First-principles data

At the PBE+D3(BJ) level, a sheet of PdZrWS$_6$ (space group Cm) (layer count 1) shows a mean distance to the closest neighbouring atom of 2.405 Å, a thickness between the outermost atoms of 3.707 Å, a cell length a of 3.259 Å and a unit cell dimension b of 18.21 Å.

At the HSE06 hybrid DFT level, VNbSe$_4$ (space group P2$_1$/c) shows a total magnetic moment per atom of 0.33 μB/atom.

According to MACE-MPA-0+D3(BJ) (machine-learned potential), Na$_2$SeO$_4$ (space group Fddd) has a volume per atom of 14.0 Å³/atom. In the lab, it shows a volume of 13.94 Å³/atom (diffraction).

According to DFT (PBEsol), SrInAl$_2$Sb (space group P3m1) has a volume per atom of 27.5 Å³/atom.

According to rVV10, a (001) film of FeSb2 (about 8 Å thick) has a total magnetic moment per atom of 0.51 μB/atom.

According to PBE+D3(BJ), the $\mathrm{Bi_{Te}}$ defect (site 4 of 5) in In$_2$Sb$_2$SeTe$_5$ (space group Cm) (x_Bi = 10%) has a cell length a of 19.13 Å, a unit cell dimension b of 4.263 Å, a c-axis lattice parameter of 7.401 Å, a mean distance between the dopant and its 3 nearest neighbours of 3.034 Å and a change in cell volume per atom of -0.161 %.

According to DFT (PBE), ordered PdTe$_{1.25}$Se$_{0.75}$ (space group P3m1) (remark: doubtful: it includes the strain energy of another functional's geometry) has a formation energy from the elements of -0.30 eV atom⁻¹.

At the BLYP level, the (010) surface plane of Ca$_2$PtZn (space group Amm2) (4.2 Å thick layer) shows a D(E) averaged from about 0.2 eV below to about 0.2 eV above E$_F$ of 0.391 states/eV per atom.

At the DFT (PBEsol) level, the (001) surface plane of Hf$_2$TiC$_3$ (space group Immm) (19.1 Å thick layer) shows a work function of 3.45 eV.

At the vdW-DF-cx level, a sheet of TlAlBr4 (space group C2/m) (2 layers) shows an ionization energy of 6.46 eV.

At the DFT (PBEsol) level, the $\mathrm{Cd_{In}}$ defect (site 1 of 3) in Au$_2$In$_3$Sb (space group R3m) (substitution level 1/12) shows a ΔE$_{sub}$ of 0.03 eV.

According to r2SCAN meta-GGA, the (001) surface plane of Ti$_3$CN$_2$ (space group Immm) (4.5 Å thick layer) has a D(E) averaged from about 0.2 eV below to about 0.2 eV above E$_F$ of 0.289 states/eV per atom.

According to r²SCAN+D3(BJ), a sheet of W3S4Se2 (space group Cm) (2 layers) has a cleavage energy of 0.49 J/m².

At the DFT (PBEsol) level, the (100) surface plane of tetragonal SrTiO$_3$ (8.2 Å thick layer) (remark: doubtful: the cells may differ in a second way, such as a distortion that only some of them made, so their differences needn't come from the stated change) shows a mean distance to the closest neighbouring atom of 1.992 Å.

At the DFT (PBE) level, ordered Ta$_{0.25}$Nb$_{0.75}$C (space group Pm$\bar{3}$m) shows a volume per atom of 11.3 Å³/atom.

According to r2SCAN meta-GGA, LaRh$_2$B$_2$C (space group I4/mmm) has a theoretical band gap of 0.00 eV.

At the r²SCAN+SOC level, the (101) surface plane of RhPt (space group P4/mmm) (20.3 Å thick layer) (remark: doubtful: it includes the strain energy of another functional's geometry) shows a surface energy of 1.99 J/m².

At the MACE-MPA-0 (machine-learned potential) level, a neutral Fe-on-Pt antisite in PtCoFe6 (space group R-3m) (32-atom cell, from the pure elements) shows an E$_f$ of 0.16 eV.

At the RPBE level, the $\mathrm{Ga_{Sn}}$ defect (next to 1 C) in Sn$_2$CGe (space group Cm) (substitution level 1/18) shows a D(E) averaged from about 0.4 eV below to about 0.4 eV above E$_F$ of 0.117 states/eV per atom.

At the rigid-ion Morse (force field) level, the (11$\bar{2}$0) surface plane of ordered Mg$_{0.5}$Zn$_{0.5}$O (space group R$\bar{3}$m) (7.5 Å thick layer) shows a surface energy of 1.98 J/m².

At the HSE06@PBE level, the (110) surface plane of Cs$_2$RbI$_3$ (space group I4/mmm) (7.5 Å thick layer) shows a theoretical band gap of 4.86 eV.

At the r2SCAN meta-GGA level, the (110) surface plane of CsCl (space group Pm$\bar{3}$m) (8.4 Å thick layer) shows a conduction band minimum below the vacuum level of 0.45 eV.

According to PBE+D3(BJ), the $\mathrm{V_{Se}}^{0}$ defect (site 5 of 6) in TiMoSSe$_3$ (space group P3m1) (periodic cell with 36 atoms) has a mean radial displacement of the defect's first coordination shell (positive outward) of 0.019 Å and a maximum atomic displacement in the host lattice of 0.093 Å.

At the DFT (PBEsol) level, Sc$_2$O$_3$ (space group R$\bar{3}$) shows a volume per atom of 12.2 Å³/atom. In the lab, Sc2O3 (Ia-3) shows a volume of 11.80 Å³/atom (diffraction).

According to DFT (PBE), the (100) surface plane of β-Ga$_2$O$_3$ (space group C2/m) (6.0 Å thick layer) has a conduction band minimum below the vacuum level of 4.78 eV. As measured, it has an electron affinity of 4 eV (single crystal, (100) face, photoemission spectroscopy).

At the DFT (PBE) level, the (001) surface of galena (PbS) (space group Fm-3m) (14.8 Å film) (remark: doubtful: it includes the strain energy of another functional's geometry) shows a surface energy of 0.21 J/m².

According to DFT-LDA, a neutral Si vacancy (site 1 of 2) in GeSi5N8 (space group I-4) (28-atom cell) has a total spin moment per cell of 4 Bohr magnetons and a maximum atom-resolved spin moment of 0.744 Bohr magnetons.

According to SevenNet-l3i5 (machine-learned potential), the $\mathrm{V_{O}}^{0}$ defect in AgO (space group P4$_2$/mmc) (oxygen-rich, 32 atoms/cell) has an E$_f$ of 0.52 eV.

According to TPSS, the (11$\bar{2}$0) surface plane of BiSb (space group R3m) (11.0 Å thick layer) has an ionization energy of 4.29 eV.

According to HSE06@PBE, the (11-20) surface of GaAlN2 (space group R3m) (6.3 Å film) has a conduction band minimum below the vacuum level of 3.47 eV.

At the DFT-LDA level, a sheet of rhombohedral graphite (C) (space group R$\bar{3}$m) (3L) (remark: doubtful) shows a work function of 4.58 eV. In experiments on C (graphene), the work function is 4.92 eV (monolayer, single layer, CVD-grown, wet-transferred, KPFM).

According to r2SCAN meta-GGA, TcNi$_3$ (space group Pm$\bar{3}$m) (remark: doubtful) has a ΔH$_{mix}$ from the Fm$\bar{3}$m end members Tc and Ni of 92.73 meV/atom.